First-principles data

r2SCAN run on Er4(Te4O10)(SO4)4 in P-1 finished: n(Er 5d) per atom summed over filled states = 1.2, band center ε_5d − E_VBM of occupied Er states = -3.60 eV, n(Te 5s) per atom summed over filled states = 1.4, band center ε_5s − E_VBM of occupied Te states = -7.62 eV, n(Te 5p) per atom summed over filled states = 1.9, band center ε_5p − E_VBM of occupied Te states = -3.66 eV
r2SCAN run on CaMgAuZn in F-43m finished: average Ca Bader charge = 1.34 e, average Mg Bader charge = 1.48 e, average Au Bader charge = -1.92 e, average Zn Bader charge = -0.91 e
r2SCAN run on MnRh2Ir5 in I4/mmm finished: net magnetic moment μ = 0.2 μB/atom
r²SCAN+rVV10 run on Cs3PuS3 in P-1 finished: distance to the convex hull = 99 meV/atom, E_coh = 3.75 eV/atom, D_calc = 4.33 g/cm^3, formation energy E_f calculated with spin–orbit coupling (SOC) = -1.562 eV/atom
r2SCAN run on YAgHfS4 in Imma finished: average volume of silver atoms by Bader partitioning = 23.1 Å3, average volume of yttrium atoms by Bader partitioning = 14.3 Å3, average volume of hafnium atoms by Bader partitioning = 12.4 Å3, average volume of sulfur atoms by Bader partitioning = 28.6 Å3
r2SCAN run on Sr2Cu4Ga3Al in P-4m2 finished: bare Drude plasma energy = 5.28 eV, lowest of the three principal unscreened plasma energies = 3.95 eV, first (lowest) plasmon energy = 12.75 eV, plasmonic quality factor −ε1/ε2 at 633 nm = 0.97, total solar absorptance of an opaque surface = 30 %, visible transmittance T_vis at a film thickness of 10 nm = 34 %
r2SCAN run on IrAg2Zn5 in I4/mmm finished: mean atomic volume = 15 A^3/atom
r2SCAN run on EuLu2O4 in Pnma finished: formation energy from the elements = -3.6 eV/atom
r2SCAN run on V2RuB2 in P4/mbm finished: V magnetic moment = 0.25 μB, Ru magnetic moment = 0.13 μB
r2SCAN run on ZnBe2Se3 in Cc finished: principal EFG component Vzz at the Zn site = 0.66 ×10²¹ V/m², ηQ(Zn) = 0.50, unsigned quadrupole coupling constant (QCC) of Zn = 1.93 MHz, highest ν_NQR(Zn) = 0.555 MHz
r2SCAN run on SOCl2 in P21/c finished: r2SCAN-calculated gap in the absence of spin-orbit effects = 3.89 eV
r2SCAN run on LaPd2Bi in P63/mmc finished: wavelength at the reflectance minimum = 620 nm, reflectivity at the dip wavelength = 27 %
r2SCAN run on Fe2Ni3Ga in P-3m1 finished: net magnetic moment μ = 1.3 μB/atom
r2SCAN run on MnNi9Al2 in P4/mmm finished: calculated E_gap = 0.0 eV
r²SCAN+U shifted to the HSE06 gap run on Rb3Ce(BO3)2 in P-3m1 finished: static refractive index n(0) = 1.64, high-frequency relative permittivity = 2.69, optical constant n at 589 nm = 1.66, double refraction at long wavelengths = 0.042, Δn(589 nm) = 0.044, V-number = 52
r2SCAN run on RuInSn in P4/nmm finished: unsigned quadrupole coupling constant (QCC) of In = 139 MHz, highest ν_NQR(In) = 23.1 MHz, principal EFG component Vzz at the Sn site = -8.29 ×10²¹ V/m², ηQ(Sn) = 0.00
r²SCAN+rVV10 run on C18H21O6P in P1 finished: ∂Eg/∂p = -64.4 meV/GPa, calculated V(dE_g/dV) = 0.74 eV, calculated rate of change of the minimum vertical gap with the natural logarithm of volume = 0.81 eV, bulk modulus (K) = 11.5 GPa
r2SCAN run on Rh7Sn3B2 in Cmmm finished: average volume of rhodium atoms by Bader partitioning = 15.9 Å3, average volume of tin atoms by Bader partitioning = 16.6 Å3, average volume of boron atoms by Bader partitioning = 5.9 Å3
r2SCAN run on YMg2Pd5 in I4/mmm finished: 400–700 nm absorption cross section per volume of a sphere in water in the small-particle limit = 16 μm²/μm³, 700–1350 nm absorption cross section per volume of a sphere in water in the small-particle limit = 7.2 μm²/μm³
r2SCAN run on K3NaPt2O6 in C2/m finished: electron mass 20° off the a-axis = 1.5 m0, electron effective mass along the b axis = 2.5 m0, electron m* at 20° relative to the a–b plane normal = 10 m0
r²SCAN+rVV10 run on C6H8O6 in P21 finished: mean atomic volume = 8 A^3/atom; vs measured: volume 8.22 Å³/atom (150 K, diffraction)
r2SCAN run on Li5SbO5 in C2/m, 121Sb Mössbauer spectrum finished: isomer shift at Sb nuclei (InSb standard) = 8.34 mm/s, eQV_zz(Sb) = -7.14 mm/s, principal EFG component Vzz at the Sb site = 16.3 ×10²¹ V/m², ηQ(Sb) = 0.10
HSE06 run on Rb2NbCl6 in Fm-3m finished: calculated E_gap = 1.5 eV
r2SCAN run on CaHfO3 in P4mm finished: r2SCAN-calculated gap in the absence of spin-orbit effects = 4.33 eV